Computed values

Crystal, Space group, System, Functional, Remark, Result, experiment
rhombohedral SnSi3, R3m, "Sb_Si (next to 3 Si and 1 Sn), 1 in 21", PBE, -, calculated widest DOS gap near the Fermi level E_F 0.240 eV; calculated E_LUMO − E_HOMO 0.000 eV, -
orthorhombic Mg2Ga3AlO8, Imm2, -, LDA, -, calculated widest DOS gap near the Fermi level E_F 3.288 eV; calculated E_LUMO − E_HOMO 3.288 eV, -
rhombohedral CdZnSn2O6, R3, "V_Cd⁰, 40-atom cell", r2SCAN, -, calculated widest DOS gap near the Fermi level E_F 1.904 eV; calculated E_LUMO − E_HOMO 0.075 eV, -
tetragonal Rb2PtCl4, P4/mmm, "Bi_Pt, 1 in 4", PBE, doubtful, calculated widest DOS gap near the Fermi level E_F 0.912 eV, -
WSeS, P-3m1, -, HSE06@PBE, -, calculated widest DOS gap near the Fermi level E_F 1.241 eV; calculated E_LUMO − E_HOMO 1.241 eV, "WSeS (P3m1): optical gap 1.89 eV (film, 1 layer, 4 K, reflectance contrast and photoluminescence)"
HfSnGe2O8, Cmm2, "neutral O vacancy (site 4 of 4), 24-atom cell", HSE06@PBE, -, calculated widest DOS gap near the Fermi level E_F 2.276 eV; calculated E_LUMO − E_HOMO 2.276 eV, -
monoclinic Sc3AlN4, C2/m, "V_N⁰ (next to 1 Al and 5 Sc), 32-atom cell", PBE, -, calculated widest DOS gap near the Fermi level E_F 0.529 eV; calculated E_LUMO − E_HOMO 0.000 eV, -
triclinic SiO2, P1, "As_O (site 3 of 8), 1 in 16", HSE06, doubtful, calculated widest DOS gap near the Fermi level E_F 2.621 eV, "undoped SiO2 (amorphous, fused silica): band gap 8.9 eV"
trigonal W3MoS6Se2, P3m1, "Mo_W⁰ (site 1 of 3), 36-atom cell", PBE+D3(BJ), -, calculated widest DOS gap near the Fermi level E_F 0.724 eV; calculated E_LUMO − E_HOMO 0.724 eV, -
trigonal Zn3In2S6, P3m1, "V_In⁰ (6-fold site), 33-atom cell", optB88-vdW, "doubtful: the moment doesn't fit the electron count, so bands are partly filled on this k-mesh", calculated widest DOS gap near the Fermi level E_F 0.537 eV; calculated E_LUMO − E_HOMO 0.000 eV, "undoped Zn3In2S6 (P3m1): band gap 2.74 eV (powder, diffuse reflectance)"
rhombohedral Mg7Ge7C2N12, R-3, far pair, r2SCAN, -, calculated widest DOS gap near the Fermi level E_F 2.336 eV; calculated E_LUMO − E_HOMO 0.000 eV, -
monoclinic AgP2, P21/c, -, PBEsol, -, calculated widest DOS gap near the Fermi level E_F 0.642 eV; calculated E_LUMO − E_HOMO 0.642 eV, -
trigonal GaAs, P3m1, "Al_Ga, 1 in 18", HSE06@PBE, -, calculated widest DOS gap near the Fermi level E_F 1.372 eV; calculated E_LUMO − E_HOMO 1.372 eV, "undoped GaAs (zincblende, F-43m): band gap 1.42 eV (300 K, spectroscopic ellipsometry)"
scheelite LaNbO4, -, -, HSE06, -, calculated widest DOS gap near the Fermi level E_F 5.722 eV; calculated E_LUMO − E_HOMO 5.722 eV, "LaNbO4 (monoclinic fergusonite, C2/c): band gap 4.35 eV (powder, UV-vis diffuse reflectance)"
cubic BaCl2, Fm-3m, "K substituting for Ba, 12.5% K", HSE06, -, calculated widest DOS gap near the Fermi level E_F 6.496 eV; calculated E_LUMO − E_HOMO 0.000 eV; total magnetization of the cell 0.994 μ_B; highest spin moment of any atom 0.092 μ_B, -
tetragonal AlBN2, P-4m2, "Zn_Al, 1 in 8", PBE+D3, -, calculated widest DOS gap near the Fermi level E_F 2.980 eV; calculated E_LUMO − E_HOMO 0.000 eV, -